- TaSc4C4 (space group C2/m), (10-1) surface plane: DFT (r2SCAN) workfunction 3.59 eV
- Zr3N4 (space group P21/m): DFT-PBEsol bulk modulus B 226 GPa; vs lab value: Zr3N4 (cubic (c-Zr3N4), I-43d): bulk modulus = 219 GPa
- B2 BaTe: hybrid DFT (HSE06) calculated minimum direct band gap 1.71 eV
- BeZn3Te4 (space group P3m1): r²SCAN+rVV10 shear modulus μ 27 GPa, Young's modulus 70 GPa
- BiOSe (space group I4/mmm): DFT (r2SCAN) total magnetic moment per atom 0.00 Bohr magnetons per atom
- InZn8Na6RbF24 (space group R3): r²SCAN+rVV10 total magnetic moment per atom 0.00 Bohr magnetons per atom
- Sc21KTe32 (space group P2/m): r²SCAN+rVV10 elongation of the crystal's equilibrium form 1.25, equilibrium crystal shape (ECS) flatness 1.05, Wulff area ratio A_{hkl}/A_total for the dominant form 34 %, area-weighted mean surface energy from the Wulff construction 0.50 J m-2, nanoparticle formation energy (size 5 nm) -1.268 eV atom⁻¹, sphericity of the Wulff shape 0.90
- Al6Ga6Au5Si (space group Cm): DFT (r2SCAN) total magnetic moment per atom 0.00 Bohr magnetons per atom
- Pd9Rb3Ge4Si2 (space group Imma): DFT (r2SCAN) density 7.55 g cm⁻³, energy relative to competing phases 43 meV/atom, cohesive energy (E_coh) 4.02 eV atom⁻¹, DOS at E_F 0.16 per eV per atom
- AcVO4 (space group Pnma), no spin: DFT (r2SCAN) volume 14.3 Å³ per atom
- Al7Ag2Ca3 (space group R-3m), (10-14) surface plane: DFT (r2SCAN) workfunction 3.37 eV
- As2O3 (space group P1): DFT (r2SCAN) volume 16.9 Å³ per atom; vs lab value: As2O3 (P21/c): volume = 15.41 Å³/atom (diffraction)
- PtHo2 (space group Pnma), (001) surface plane: DFT-PBEsol workfunction 2.95 eV
- NiAcO3 (space group Pm-3m): DFT (r2SCAN) density 9.40 g cm⁻³, energy relative to competing phases -132 meV/atom, cohesive energy (E_coh) 5.82 eV atom⁻¹, DOS at E_F 0.11 per eV per atom
- Zr3TeO8 (space group Pc): DFT (r2SCAN) calculated bandgap 3.35 eV
- Al2PdIr3NiZr2RbAs2 (space group P3m1): DFT (r2SCAN) volume 18.6 Å³ per atom
- GaCa4LiAs2Te3 (space group P2/m): r²SCAN+rVV10 volume 26.8 Å³ per atom
- Zr4N5 (space group C2/m), (201) surface plane: DFT (r2SCAN) molecular CH4 adsorption energy (DFT, r2SCAN) -0.19 eV
- ReMo2Ti2ScCu12Cs6Te8Se12S4 (space group C2), v_Cu^× center: DFT (r2SCAN) vacancy-induced change in total magnetic moment 1 μ_B
- InIrCo2Sc12Si2 (space group Immm): DFT (r2SCAN) ΔH_f -0.55 eV atom⁻¹
- CaTi2O5 (space group P1): hybrid DFT (HSE06) calculated minimum direct band gap 3.32 eV, density 4.00 g cm⁻³, energy relative to competing phases 45 meV/atom
- rocksalt ZrAs, (100) surface plane: DFT (r2SCAN) molecular H2 adsorption energy (DFT, r2SCAN) -0.18 eV
- MgTiSnO2(AsO4)2 (space group P-1): r²SCAN+rVV10 density 4.42 g cm⁻³, energy relative to competing phases 67 meV/atom, cohesive energy (E_coh) 5.07 eV atom⁻¹
- Zr2W3Re (space group P4332), (331) surface: DFT (r2SCAN) specific surface energy 3.25 J m-2